Relaxed structures from a DFT study of interstitial N in ZrSiO4 (I41/amd)

They can include metastable forms and reference structures, such as a clean host or a free molecule. Learned potentials proposed many of the starting structures, and made any amorphous part.

A periodic cell (NO64Si16Zr16, charge +4, net moment 1 μB), relaxed in DD-RSH-CAM with forces of up to 0.22 eV/Å left:
97
Lattice="6.6226 -6.6226 5.988 6.6226 6.6226 5.988 -6.6226 -6.6226 5.988" pbc="T T T"
O -1.166 -1.631 2.689
O 1.223 -1.647 2.709
Si 0.032 -1.631 3.796
Zr 3.33 1.617 3.759
O 3.307 -2.908 4.171
O 3.337 -0.487 4.168
O 0.01 -2.896 4.824
O -0.006 -0.453 4.92
Zr 0 -4.992 5.244
Si 3.304 -1.689 5.244
O 4.539 -5 5.567
O -4.471 -5.016 5.734
O -2.068 -5.041 5.712
O 2.095 -4.981 5.666
O 2.039 1.47 5.655
O 4.487 1.679 5.706
O 2.085 -1.685 6.317
O 4.505 -1.655 6.322
Si 3.361 -4.961 6.691
Zr -0.001 -1.868 6.733
Zr 6.609 -1.662 6.73
Si 3.251 1.531 6.702
Zr 6.653 4.939 6.745
Si -3.266 -5.014 6.809
O 6.603 0.444 7.128
O 0.042 -6.242 7.185
O 6.632 -6.192 7.167
O -0.019 -3.849 7.159
O 6.642 -3.783 7.163
O 6.61 2.863 7.167
O 2.897 2.856 7.716
O 3.361 -6.158 7.8
O 3.346 -3.77 7.78
O -3.276 -6.222 7.862
O -3.267 -3.798 7.861
O 3.308 0.452 7.876
Zr 3.475 -8.139 8.239
Si 6.629 -4.984 8.239
Zr 3.306 -1.697 8.214
Si 6.572 1.641 8.211
Zr -3.326 -8.309 8.264
Si 0.009 -5.041 8.266
O -1.178 -8.304 8.602
O 1.183 -1.702 8.623
O 5.392 -1.645 8.616
O 7.814 -1.64 8.616
O -1.218 -1.669 8.681
O 1.226 -8.716 8.762
O -1.188 -5.012 9.35
O 1.232 -5.003 9.309
O 5.421 -4.981 9.313
O 7.831 -4.97 9.314
O 7.762 1.616 9.32
O 5.37 1.673 9.291
Zr 3.306 -4.962 9.732
Si 0.014 -1.68 9.746
Si 6.599 -1.637 9.67
Zr 9.745 1.625 9.74
Si -0.099 -8.362 9.776
Zr 3.391 1.54 9.881
O 3.403 -9.528 10.114
O 3.314 -7.099 10.138
O 3.295 -2.903 10.137
O 9.916 -0.463 10.149
O 9.871 -2.89 10.193
O 3.277 -0.495 10.181
O 6.596 -2.841 10.746
O -0.163 -9.575 10.822
O 0.049 -7.126 10.772
O 0.014 -2.87 10.83
O 0.03 -0.418 10.767
O 6.575 -0.438 10.766
Zr 6.626 -4.901 11.112
Si 3.332 -8.333 11.217
Zr 0.015 -4.975 11.232
Si 3.274 -1.719 11.233
Si 9.903 -1.662 11.25
Zr 0.093 -11.611 11.353
O 2.121 -4.969 11.632
O 4.577 -4.975 11.709
O 2.101 -8.37 12.272
O 4.53 -8.313 12.318
O 2.09 -1.703 12.329
O 4.498 -1.713 12.284
O 11.137 -1.677 12.328
O 8.708 -1.592 12.352
Zr 6.532 -1.6 12.587
Si 3.307 -4.981 12.722
O 6.861 -3.703 13.064
O 6.506 -6.194 13.471
O 3.284 -6.211 13.786
O 3.302 -3.81 13.844
Zr 3.271 -8.339 14.227
N 5.601 -6.017 14.197
Si 7.939 -3.674 14.228
O 5.42 -5.194 15.009
O 7.912 -4.747 15.396

A periodic cell (NO64Si16Zr16, charge +3), relaxed in DD-RSH-CAM with forces of up to 0.18 eV/Å left:
97
Lattice="6.6226 -6.6226 5.988 6.6226 6.6226 5.988 -6.6226 -6.6226 5.988" pbc="T T T"
N 0.502 0.501 2.533
O -1.169 -1.648 2.617
O 1.255 -1.802 2.674
Si 0.023 -1.637 3.725
Zr 3.424 1.622 3.695
O 3.309 -0.464 4.138
O 3.404 -2.891 4.201
O -0.021 -2.853 4.81
O -0.008 -0.449 4.848
Zr -0.015 -4.943 5.218
Si 3.349 -1.655 5.242
O -2.106 -4.971 5.637
O -4.523 -4.923 5.64
O 2.084 1.638 5.563
O 4.51 1.646 5.628
O 4.588 -5.152 5.652
O 2.135 -4.928 5.681
O 2.118 -1.676 6.322
O 4.54 -1.557 6.345
Zr 6.715 -1.576 6.574
Si 3.367 -5.072 6.682
Si -3.312 -4.98 6.719
Zr -0.033 -1.667 6.71
Si 3.271 1.681 6.674
Zr 6.647 4.824 6.729
O 0.019 -6.167 7.115
O 0.008 -3.749 7.144
O 6.359 -3.664 7.054
O 6.623 2.804 7.127
O 6.578 0.407 7.161
O 7.008 -6.192 7.299
O 3.71 -3.733 7.681
O -3.293 -6.202 7.785
O -3.298 -3.792 7.822
O 3.265 0.485 7.783
O 3.288 2.875 7.759
O 3.298 -6.144 7.863
Zr -3.288 -8.32 8.216
Zr 3.337 -8.298 8.191
Si 0.019 -4.967 8.197
Si 5.288 -3.642 8.219
Zr 3.144 -1.493 8.217
Si 6.619 1.619 8.236
O -1.185 -8.26 8.597
O 1.239 -8.258 8.6
O 7.797 -1.656 8.576
O 5.39 -2.063 8.749
O -1.225 -1.633 8.675
O 1.166 -1.618 8.651
O 7.757 -5.177 8.988
O -1.179 -4.989 9.294
O 1.223 -4.928 9.281
O 5.401 1.64 9.29
O 7.82 1.631 9.317
O 5.283 -4.709 9.388
Si 0.029 -8.257 9.653
Zr 9.932 1.631 9.728
Zr 3.324 1.685 9.724
Si 6.724 -1.716 9.756
Si -0.032 -1.619 9.757
Zr 3.212 -5.062 9.869
O 3.35 -9.498 10.108
O 3.213 -2.886 10.087
O 9.923 -2.896 10.135
O 3.317 -0.462 10.117
O 9.911 -0.476 10.135
O 3.345 -7.097 10.164
O 0.038 -9.456 10.734
O 0.046 -7.047 10.741
O -0.008 -2.868 10.794
O 6.79 -2.932 10.795
O 6.581 -0.48 10.751
O 0.019 -0.437 10.87
Zr 0.031 -11.538 11.156
Si 3.354 -8.324 11.212
Zr -0.033 -4.956 11.212
Si 3.304 -1.696 11.192
Si 9.945 -1.679 11.211
Zr 6.572 -4.984 11.305
O 2.069 -5.02 11.688
O 4.482 -5.011 11.694
O 4.536 -1.733 12.241
O 2.126 -8.318 12.258
O 4.526 -8.31 12.316
O 2.112 -1.688 12.292
O 11.163 -1.664 12.284
O 8.745 -1.639 12.291
Zr 6.641 -1.649 12.698
Si 3.283 -5.004 12.773
O 6.623 -6.173 13.145
O 6.617 -3.769 13.13
O 3.285 -6.212 13.828
O 3.302 -3.792 13.83
Zr 3.327 -8.304 14.232
Si 6.622 -4.964 14.218
O 5.427 -4.961 15.303
O 7.834 -4.962 15.288

A periodic cell (NO64Si16Zr16, charge +2, net moment 1 μB), relaxed in DD-RSH-CAM with forces of up to 0.24 eV/Å left:
97
Lattice="6.6226 -6.6226 5.988 6.6226 6.6226 5.988 -6.6226 -6.6226 5.988" pbc="T T T"
O 0.368 0.365 1.303
O -1.169 -1.653 2.615
N 0.468 0.388 2.63
O 1.278 -1.901 2.656
Si 0.058 -1.555 3.685
Zr 3.314 1.607 3.687
O 3.292 -0.482 4.134
O 3.419 -2.905 4.208
O -0.005 -2.809 4.79
O -0.011 -0.45 4.894
Zr -0.012 -4.905 5.207
Si 3.353 -1.666 5.24
O -2.107 -4.962 5.64
O -4.517 -4.931 5.635
O 2.085 1.649 5.598
O 4.501 1.639 5.622
O 4.579 -5.16 5.65
O 2.136 -4.921 5.679
O 2.127 -1.686 6.323
O 4.543 -1.548 6.341
Zr 6.711 -1.569 6.57
Si 3.365 -5.069 6.683
Si -3.317 -4.989 6.722
Zr -0.031 -1.655 6.696
Si 3.284 1.684 6.685
Zr 6.665 4.89 6.728
O 0.012 -6.163 7.111
O -0.006 -3.745 7.133
O 6.366 -3.659 7.053
O 6.609 2.812 7.109
O 6.569 0.415 7.168
O 3.727 -3.731 7.67
O -3.29 -6.216 7.776
O -3.329 -3.795 7.816
O 3.28 0.485 7.79
O 3.303 2.877 7.768
O 3.285 -6.141 7.863
Zr -3.292 -8.33 8.206
Zr 3.352 -8.293 8.193
Si -0.01 -4.964 8.194
Si 5.305 -3.649 8.221
Zr 3.155 -1.503 8.212
Si 6.62 1.643 8.23
O -1.182 -8.265 8.603
O 1.245 -8.261 8.608
O 1.172 -1.62 8.645
O 7.803 -1.64 8.573
O 5.399 -2.063 8.742
O -1.23 -1.635 8.672
O 7.75 -5.213 9.17
O -1.212 -4.984 9.283
O 1.204 -4.917 9.273
O 7.826 1.646 9.308
O 5.405 1.664 9.293
O 5.257 -4.682 9.409
Si 0.032 -8.268 9.66
Si -0.03 -1.622 9.744
Zr 9.948 1.633 9.718
Zr 3.317 1.688 9.725
Si 6.728 -1.696 9.752
Zr 3.202 -5.058 9.872
O 3.35 -9.498 10.111
O 3.212 -2.88 10.072
O 9.909 -2.892 10.13
O 3.329 -0.46 10.115
O 9.91 -0.475 10.132
O 3.35 -7.097 10.163
O 0.038 -9.466 10.743
O 0.044 -7.047 10.74
O 6.585 -0.458 10.741
O -0.007 -2.862 10.784
O 6.794 -2.9 10.801
O 0.027 -0.432 10.847
Zr 0.036 -11.573 11.205
Si 3.352 -8.322 11.21
Zr -0.052 -4.942 11.199
Si 3.318 -1.699 11.183
Si 9.945 -1.68 11.208
Zr 6.604 -4.982 11.25
O 2.067 -5.018 11.686
O 4.486 -5.018 11.683
O 4.55 -1.731 12.228
O 2.123 -8.313 12.253
O 4.521 -8.32 12.317
O 2.133 -1.71 12.279
O 11.159 -1.663 12.279
O 8.748 -1.632 12.292
Zr 6.642 -1.648 12.707
Si 3.291 -5.011 12.762
O 6.629 -6.17 13.147
O 6.623 -3.761 13.129
O 3.287 -6.218 13.82
O 3.323 -3.802 13.821
Zr 3.325 -8.311 14.227
Si 6.626 -4.959 14.216
O 5.432 -4.969 15.305
O 7.839 -4.961 15.291

A periodic cell (NO64Si16Zr16, net moment 1 μB), relaxed in DD-RSH-CAM with forces of up to 0.18 eV/Å left:
97
Lattice="6.6226 -6.6226 5.988 6.6226 6.6226 5.988 -6.6226 -6.6226 5.988" pbc="T T T"
N 0.368 0.332 1.544
O 1.26 -1.816 2.722
O -1.18 -1.665 2.666
Si 0.027 -1.669 3.745
Zr 3.361 1.675 3.772
O 3.338 -2.842 4.147
O 3.321 -0.427 4.167
O -0.027 -2.855 4.847
O 0.049 -0.43 4.792
Zr -0.015 -4.951 5.247
Si 3.33 -1.644 5.231
O 4.449 -4.843 5.564
O -4.557 -4.971 5.663
O -2.13 -4.972 5.66
O 2.071 -4.951 5.662
O 2.13 1.656 5.703
O 4.546 1.659 5.671
O 2.123 -1.654 6.306
O 4.539 -1.642 6.309
Si -3.341 -4.963 6.738
Si 3.302 -4.939 6.711
Zr 0.014 -1.652 6.724
Zr 6.637 -1.627 6.729
Zr 6.638 4.94 6.732
Si 3.343 1.658 6.758
O 5.856 -6.289 6.855
O 6.634 -3.766 7.133
O 6.619 2.846 7.138
O -0.003 -6.16 7.158
O -0.003 -3.748 7.159
O 6.632 0.445 7.163
O -3.345 -6.159 7.83
O 3.313 -6.159 7.781
O -3.311 -3.744 7.799
O 3.333 -3.749 7.806
O 3.342 0.447 7.826
O 3.326 2.86 7.837
Zr -3.311 -8.28 8.233
Zr 3.332 -8.281 8.218
Si 0.02 -4.953 8.232
Zr 3.326 -1.65 8.23
Si 6.617 1.659 8.232
Si 6.739 -4.779 8.363
O -1.195 -8.256 8.648
O 1.224 -8.261 8.646
O 1.231 -1.676 8.621
O 5.432 -1.653 8.649
O -1.186 -1.646 8.643
O 7.839 -1.653 8.656
O -1.181 -4.953 9.314
O 1.235 -4.958 9.298
O 5.469 -4.9 9.334
O 5.412 1.668 9.311
O 7.822 1.669 9.308
O 7.908 -4.725 9.441
Si 0.014 -8.254 9.717
Zr 3.335 -4.958 9.718
Si 0.034 -1.65 9.708
Si 6.631 -1.631 9.736
Zr 3.312 1.66 9.738
Zr 9.904 1.68 9.711
O 3.337 -7.057 10.134
O 3.333 -2.864 10.146
O 9.958 -2.853 10.132
O 3.318 -9.478 10.155
O 3.311 -0.449 10.152
O 9.951 -0.438 10.161
O 0.085 -0.423 10.743
O 0.004 -9.468 10.788
O 0.017 -7.054 10.802
O 0.029 -2.859 10.785
O 6.61 -2.822 10.831
O 6.625 -0.415 10.799
Zr -0.053 -11.549 11.128
Si 3.323 -8.261 11.219
Zr 0.029 -4.956 11.224
Si 3.324 -1.658 11.227
Si 9.936 -1.663 11.223
Zr 6.652 -4.937 11.261
O 2.122 -4.965 11.638
O 4.537 -4.97 11.647
O 2.111 -8.262 12.294
O 4.528 -8.252 12.299
O 11.121 -1.765 12.303
O 2.123 -1.686 12.306
O 4.531 -1.635 12.302
O 8.719 -1.647 12.291
Si 3.327 -4.968 12.717
Zr 6.627 -1.631 12.72
O 6.639 -6.165 13.14
O 6.628 -3.747 13.138
O 3.312 -6.174 13.796
O 3.332 -3.761 13.792
Zr 3.331 -8.271 14.22
Si 6.634 -4.955 14.205
O 5.419 -4.952 15.272
O 7.834 -4.935 15.283

A periodic cell (NO64Si16Zr16, charge -1), relaxed in DD-RSH-CAM with forces of up to 0.11 eV/Å left:
97
Lattice="6.6226 -6.6226 5.988 6.6226 6.6226 5.988 -6.6226 -6.6226 5.988" pbc="T T T"
N 0.461 0.437 1.25
O 1.244 -1.731 2.701
O -1.192 -1.625 2.673
Si 0.021 -1.652 3.743
Zr 3.349 1.676 3.76
O 3.304 -2.818 4.129
O 3.322 -0.412 4.169
O -0.016 -2.851 4.831
O 0.048 -0.434 4.812
Zr -0.002 -4.96 5.23
Si 3.324 -1.633 5.228
O -4.459 -4.865 5.613
O 4.41 -4.765 5.566
O -2.073 -4.971 5.672
O 2.049 -4.948 5.673
O 2.125 1.669 5.698
O 4.538 1.671 5.67
O 2.119 -1.652 6.304
O 4.53 -1.636 6.308
Si -3.294 -4.94 6.73
Si 3.284 -4.926 6.716
Zr 0.016 -1.656 6.724
Zr 6.633 -1.649 6.726
Zr 6.615 5.036 6.733
O 5.711 -6.26 6.81
Si 3.337 1.665 6.755
O 6.63 2.866 7.141
O 0.005 -6.179 7.171
O 0.003 -3.756 7.163
O 6.597 -3.73 7.202
O 6.638 0.452 7.158
O 3.264 -6.153 7.782
O -3.327 -6.148 7.809
O -3.278 -3.734 7.807
O 3.318 -3.744 7.823
O 3.34 0.446 7.815
O 3.316 2.866 7.836
Zr -3.321 -8.268 8.223
Zr 3.325 -8.267 8.219
Si 0.019 -4.965 8.236
Zr 3.332 -1.643 8.231
Si 6.629 1.673 8.224
Si 6.727 -4.899 8.309
O -1.187 -1.657 8.643
O 1.235 -1.691 8.62
O -1.199 -8.279 8.664
O 1.219 -8.289 8.665
O 5.425 -1.637 8.658
O 7.844 -1.648 8.662
O -1.189 -4.964 9.312
O 1.23 -4.96 9.308
O 5.472 -4.985 9.326
O 5.421 1.668 9.302
O 7.836 1.672 9.301
O 7.894 -4.811 9.413
Si 0.009 -8.293 9.744
Zr 3.337 -4.959 9.713
Si 0.036 -1.682 9.705
Si 6.632 -1.642 9.736
Zr 3.307 1.676 9.741
Zr 9.942 1.692 9.728
O 3.348 -9.455 10.138
O 3.321 -7.046 10.143
O 3.349 -2.862 10.149
O 9.931 -2.851 10.133
O 3.312 -0.446 10.154
O 9.954 -0.435 10.171
O 0.1 -0.467 10.745
O 0.005 -9.486 10.834
O 0.016 -7.067 10.805
O 0.016 -2.884 10.777
O 6.609 -2.842 10.824
O 6.63 -0.43 10.802
Si 3.327 -8.255 11.221
Zr 0.024 -4.95 11.237
Si 3.328 -1.656 11.228
Si 9.919 -1.662 11.226
Zr -0.005 -11.656 11.328
Zr 6.65 -4.951 11.26
O 2.126 -4.958 11.64
O 4.539 -4.966 11.647
O 2.12 -8.265 12.298
O 4.535 -8.247 12.295
O 11.098 -1.781 12.308
O 2.136 -1.702 12.308
O 8.703 -1.652 12.294
O 4.539 -1.634 12.303
Si 3.33 -4.963 12.72
Zr 6.623 -1.649 12.74
O 6.644 -6.178 13.149
O 6.626 -3.763 13.159
O 3.314 -6.175 13.789
O 3.342 -3.756 13.795
Zr 3.327 -8.261 14.221
Si 6.633 -4.976 14.242
O 5.41 -4.998 15.288
O 7.856 -4.972 15.288

A periodic cell (NO64Si16Zr16, charge -2, net moment 1 μB), relaxed in DD-RSH-CAM with forces of up to 0.14 eV/Å left:
97
Lattice="6.6226 -6.6226 5.988 6.6226 6.6226 5.988 -6.6226 -6.6226 5.988" pbc="T T T"
O 1.244 -1.674 2.724
O -1.165 -1.602 2.675
Si 0.015 -1.681 3.769
Zr 3.345 1.649 3.76
O 3.299 -2.842 4.144
O 3.325 -0.439 4.223
O -0.033 -2.89 4.838
O 0.025 -0.484 4.853
Zr -0.117 -4.985 5.29
Si 3.317 -1.668 5.255
O -4.544 -4.667 5.432
O 4.395 -4.834 5.549
O -2.263 -5.09 5.71
O 2.012 -4.97 5.684
O 2.117 1.656 5.699
O 4.538 1.667 5.686
O 2.107 -1.687 6.326
O 4.527 -1.671 6.329
Si 3.267 -4.952 6.707
Zr 6.637 -1.671 6.737
Si -3.626 -5.121 6.779
Zr 0.004 -1.654 6.75
Si 3.329 1.654 6.757
Zr 6.739 5.246 6.779
O 5.898 -6.087 7.024
O -0.012 -6.175 7.2
N -5.156 -6.012 7.248
O -0.046 -3.759 7.171
O 6.659 -3.755 7.151
O 6.62 0.46 7.177
O 6.626 2.891 7.173
O 3.269 -6.165 7.786
O -3.437 -3.826 7.824
O 3.328 -3.757 7.801
O 3.33 0.429 7.812
O 3.33 2.871 7.819
O -2.995 -6.206 7.947
Si 6.769 -5.11 8.122
Zr 3.367 -8.266 8.209
Zr 3.326 -1.656 8.243
Si 6.611 1.687 8.241
Zr -3.266 -8.258 8.255
Si 0.011 -4.954 8.267
O 1.218 -1.662 8.646
O -1.174 -8.287 8.66
O 1.243 -8.269 8.665
O -1.197 -1.645 8.678
O 5.429 -1.639 8.661
O 7.846 -1.64 8.655
O 5.508 -5.016 9.293
O 1.252 -4.936 9.301
O 5.407 1.663 9.341
O 7.814 1.663 9.32
O -1.157 -4.892 9.378
O 7.835 -4.928 9.434
Si 0.03 -8.24 9.735
Zr 3.39 -4.975 9.694
Si 0.027 -1.637 9.743
Si 6.638 -1.644 9.732
Zr 9.887 1.661 9.717
Zr 3.283 1.686 9.764
O 3.406 -9.431 10.101
O 3.38 -2.884 10.131
O 9.961 -2.856 10.147
O 9.941 -0.446 10.15
O 3.343 -7.044 10.161
O 3.28 -0.479 10.161
O -0.026 -9.449 10.801
O 0.024 -7.039 10.813
O 0.05 -2.809 10.835
O 6.639 -2.839 10.812
O 0.078 -0.389 10.776
O 6.629 -0.436 10.811
Zr -0.064 -11.538 11.202
Si 3.335 -8.271 11.218
Zr 6.644 -4.96 11.174
Si 3.36 -1.694 11.227
Si 9.967 -1.651 11.229
Zr 0.032 -4.89 11.268
O 2.126 -4.959 11.646
O 4.535 -4.973 11.633
O 2.113 -8.285 12.277
O 4.522 -8.298 12.321
O 2.186 -1.781 12.322
O 4.578 -1.67 12.288
O 8.743 -1.662 12.293
O 11.162 -1.664 12.307
Si 3.33 -4.984 12.719
Zr 6.65 -1.657 12.732
O 6.596 -6.187 13.137
O 6.608 -3.749 13.126
O 3.309 -6.207 13.78
O 3.35 -3.787 13.809
Zr 3.313 -8.34 14.216
Si 6.604 -4.964 14.191
O 7.825 -4.961 15.221
O 5.404 -4.958 15.279

A periodic cell (NO64Si16Zr16, charge -3), relaxed in DD-RSH-CAM with forces of up to 0.15 eV/Å left:
97
Lattice="6.6226 -6.6226 5.988 6.6226 6.6226 5.988 -6.6226 -6.6226 5.988" pbc="T T T"
O -1.246 -1.621 2.624
O 1.177 -1.614 2.618
Si -0.035 -1.599 3.696
Zr 3.304 1.68 3.682
O 3.256 -2.836 4.125
O 3.272 -0.42 4.117
O -0.019 -2.801 4.779
O -0.03 -0.395 4.763
Zr -0.192 -4.919 5.151
Si 3.274 -1.626 5.193
N -2.216 -4.815 5.474
O 2.083 -4.967 5.607
O 4.49 -4.92 5.619
O 2.087 1.681 5.607
O 4.5 1.68 5.597
O -4.654 -4.924 5.678
O 2.067 -1.63 6.27
O 4.477 -1.618 6.264
Zr 6.591 -1.621 6.636
Si -3.356 -4.915 6.667
Si 3.274 -4.927 6.688
Zr -0.015 -1.732 6.724
Si 3.299 1.678 6.681
Zr 6.569 5.028 6.694
O -0.462 -6.049 6.813
O 6.555 -6.143 7.124
O 6.564 -3.716 7.116
O 6.619 0.486 7.094
O 6.605 2.917 7.085
O 0.061 -3.807 7.174
O 3.288 0.453 7.729
O 3.342 2.897 7.728
O -3.364 -6.136 7.765
O 3.282 -6.12 7.784
O -3.361 -3.73 7.803
O 3.291 -3.705 7.752
Si 6.619 1.7 8.148
Zr 3.196 -8.275 8.205
Zr -3.311 -8.242 8.184
Si 0.028 -5.209 8.193
Si 6.581 -4.929 8.188
Zr 3.29 -1.61 8.191
O 0.617 -6.807 8.51
O 1.243 -8.899 8.635
O -1.257 -8.319 8.637
O -1.246 -1.65 8.619
O 1.18 -1.627 8.633
O 5.382 -1.63 8.593
O 7.813 -1.646 8.587
O 7.805 -4.942 9.246
O 5.385 1.693 9.169
O 7.83 1.718 9.206
O -1.22 -5.016 9.273
O 5.374 -4.924 9.263
O 1.195 -4.695 9.333
Si 0.112 -8.114 9.575
Zr 3.243 -4.913 9.687
Si -0.038 -1.61 9.696
Si 6.601 -1.648 9.668
Zr 3.3 1.717 9.724
Zr 9.876 1.692 9.702
O 3.313 -9.409 10.082
O 3.222 -7.027 10.117
O 3.312 -2.832 10.121
O 9.889 -2.831 10.134
O 3.257 -0.436 10.084
O 9.904 -0.419 10.1
O 6.605 -2.865 10.717
O 6.625 -0.423 10.693
O -0.033 -9.375 10.767
O 0.02 -7.041 10.844
O -0.075 -2.791 10.792
O -0.057 -0.39 10.756
Zr -0.039 -11.475 11.148
Si 3.303 -8.243 11.186
Zr -0.016 -4.914 11.154
Zr 6.589 -4.922 11.195
Si 3.286 -1.615 11.186
Si 9.888 -1.609 11.193
O 4.473 -4.965 11.593
O 2.073 -4.923 11.631
O 2.068 -1.616 12.25
O 2.107 -8.269 12.27
O 4.509 -8.239 12.261
O 4.483 -1.63 12.268
O 8.675 -1.564 12.268
O 11.09 -1.603 12.264
Si 3.288 -4.939 12.688
Zr 6.6 -1.484 12.785
O 6.522 -3.787 13.034
O 6.593 -6.196 13.124
O 3.287 -6.153 13.753
O 3.287 -3.724 13.75
Zr 3.271 -8.26 14.18
Si 6.58 -4.946 14.16
O 5.36 -4.923 15.237
O 7.774 -4.971 15.258

A periodic cell (NO64Si16Zr16, charge +1, net moment 2 μB), relaxed in DD-RSH-CAM with forces of up to 0.23 eV/Å left:
97
Lattice="6.6226 -6.6226 5.988 6.6226 6.6226 5.988 -6.6226 -6.6226 5.988" pbc="T T T"
O 1.209 -1.696 2.645
O -1.195 -1.761 2.674
Si 0.014 -1.667 3.742
Zr 3.386 1.671 3.764
O 3.324 -2.846 4.149
O 3.321 -0.434 4.16
O 0.032 -2.852 4.842
O 0.026 -0.418 4.774
Si 3.33 -1.645 5.235
Zr 0.02 -4.949 5.259
O 4.538 -4.891 5.625
O -4.531 -4.954 5.66
O -2.098 -4.963 5.66
O 2.121 -4.951 5.657
O 2.146 1.646 5.694
O 4.565 1.653 5.67
O 2.128 -1.643 6.319
O 4.548 -1.645 6.302
Si -3.309 -4.955 6.733
Si 3.335 -4.942 6.723
Zr 0.025 -1.653 6.735
Zr 6.644 -1.607 6.724
Zr 6.64 4.737 6.707
Si 3.356 1.649 6.754
O 5.761 -6.453 7.102
O 6.645 -3.697 7.133
O 6.657 2.786 7.143
O 0.023 -6.155 7.152
O 0.026 -3.742 7.167
O 6.648 0.422 7.167
N 6.884 -6.107 7.414
O -3.342 -6.158 7.818
O 3.339 -6.163 7.794
O -3.289 -3.745 7.801
O 3.344 -3.749 7.814
O 3.362 0.443 7.83
O 3.338 2.849 7.837
Zr -3.295 -8.273 8.231
Zr 3.324 -8.298 8.228
Si 0.037 -4.954 8.23
Zr 3.332 -1.649 8.238
Si 6.646 1.607 8.256
Si 6.732 -4.619 8.41
O -1.192 -8.255 8.639
O 1.227 -8.261 8.636
O 5.437 -1.651 8.659
O 7.849 -1.656 8.664
O -1.18 -1.633 8.66
O 1.231 -1.635 8.658
O -1.167 -4.967 9.309
O 1.243 -4.968 9.306
O 5.47 -4.835 9.344
O 7.852 1.648 9.317
O 5.439 1.652 9.319
O 7.926 -4.738 9.422
Si 0.019 -8.257 9.7
Zr 3.329 -4.956 9.728
Si 0.027 -1.629 9.737
Si 6.64 -1.622 9.741
Zr 3.35 1.658 9.739
Zr 9.937 1.665 9.731
O 3.356 -7.063 10.135
O 9.965 -2.862 10.132
O 3.31 -9.483 10.157
O 3.325 -2.862 10.154
O 3.315 -0.442 10.161
O 9.975 -0.444 10.172
O 0.023 -9.471 10.766
O 0.023 -7.062 10.79
O 0.032 -2.88 10.785
O 6.628 -2.822 10.831
O 0.032 -0.438 10.836
O 6.639 -0.414 10.808
Zr 0.026 -11.512 11.094
Si 3.335 -8.266 11.224
Zr 0.04 -4.999 11.198
Si 3.321 -1.654 11.23
Si 9.949 -1.675 11.224
Zr 6.66 -4.941 11.283
O 2.127 -4.975 11.644
O 4.543 -4.969 11.653
O 2.121 -8.254 12.296
O 4.545 -8.263 12.3
O 11.152 -1.794 12.295
O 2.101 -1.679 12.299
O 8.741 -1.651 12.3
O 4.522 -1.638 12.311
Si 3.334 -4.968 12.727
Zr 6.638 -1.622 12.711
O 6.648 -6.167 13.136
O 6.644 -3.745 13.138
O 3.331 -6.17 13.81
O 3.324 -3.756 13.8
Zr 3.34 -8.272 14.223
Si 6.646 -4.957 14.197
O 5.442 -4.953 15.275
O 7.847 -4.955 15.281

A periodic cell (NO64Si16Zr16, charge +1), relaxed in DD-RSH-CAM with forces of up to 0.72 eV/Å left:
97
Lattice="6.6226 -6.6226 5.988 6.6226 6.6226 5.988 -6.6226 -6.6226 5.988" pbc="T T T"
O -1.208 -1.748 2.687
O 1.206 -1.675 2.669
Si 0.004 -1.671 3.755
Zr 3.386 1.668 3.768
O 3.337 -2.858 4.155
O 3.327 -0.439 4.164
O 0.026 -2.856 4.848
O 0.018 -0.422 4.785
Si 3.332 -1.651 5.236
Zr 0.019 -4.947 5.254
O 4.565 -4.959 5.644
O 2.136 -4.948 5.649
O -4.56 -4.987 5.677
O -2.113 -4.968 5.654
O 2.143 1.643 5.696
O 4.564 1.66 5.67
O 2.129 -1.651 6.32
O 4.552 -1.653 6.302
Si -3.319 -4.964 6.734
Si 3.343 -4.963 6.726
Zr 0.022 -1.643 6.738
Zr 6.644 -1.601 6.729
Zr 6.65 4.823 6.699
Si 3.355 1.646 6.752
O 0.024 -6.146 7.147
O 6.661 -3.763 7.099
O 6.66 2.822 7.139
O 5.784 -6.487 7.24
O 0.026 -3.735 7.165
O 6.647 0.437 7.166
N 6.947 -6.226 7.476
O -3.333 -6.162 7.824
O 3.303 -6.174 7.802
O 3.356 -3.76 7.807
O -3.294 -3.748 7.795
O 3.369 0.439 7.828
O 3.331 2.845 7.838
Zr -3.296 -8.276 8.229
Zr 3.319 -8.302 8.225
Si 0.037 -4.945 8.23
Zr 3.331 -1.656 8.234
Si 6.646 1.638 8.245
Si 6.746 -4.667 8.394
O -1.197 -8.237 8.638
O 1.224 -8.249 8.635
O 5.441 -1.656 8.645
O 7.844 -1.664 8.653
O -1.181 -1.619 8.66
O 1.23 -1.619 8.661
O -1.168 -4.955 9.309
O 1.242 -4.953 9.307
O 5.484 -4.855 9.337
O 5.439 1.667 9.313
O 7.851 1.661 9.313
O 7.928 -4.735 9.428
Si 0.015 -8.226 9.698
Zr 3.333 -4.966 9.726
Si 0.025 -1.611 9.737
Si 6.638 -1.624 9.735
Zr 3.353 1.649 9.729
Zr 9.931 1.655 9.721
O 3.348 -7.069 10.14
O 3.337 -2.866 10.142
O 9.962 -2.862 10.125
O 3.297 -9.494 10.163
O 3.323 -0.448 10.156
O 9.961 -0.447 10.164
O 0.016 -9.445 10.762
O 0.023 -7.043 10.797
O 0.032 -2.854 10.788
O 6.621 -2.82 10.824
O 0.021 -0.415 10.842
O 6.638 -0.409 10.797
Zr 0.015 -11.472 11.053
Si 3.33 -8.273 11.225
Zr 0.041 -4.973 11.208
Si 3.33 -1.663 11.225
Si 9.944 -1.677 11.222
Zr 6.659 -4.937 11.277
O 2.128 -4.971 11.642
O 4.544 -4.967 11.65
O 2.114 -8.26 12.297
O 4.54 -8.272 12.302
O 11.134 -1.785 12.299
O 2.124 -1.702 12.3
O 8.728 -1.656 12.289
O 4.534 -1.637 12.304
Si 3.335 -4.967 12.723
Zr 6.636 -1.618 12.707
O 6.647 -6.161 13.13
O 6.645 -3.734 13.127
O 3.325 -6.171 13.806
O 3.327 -3.758 13.8
Zr 3.339 -8.276 14.22
Si 6.645 -4.946 14.18
O 5.441 -4.932 15.261
O 7.843 -4.938 15.268
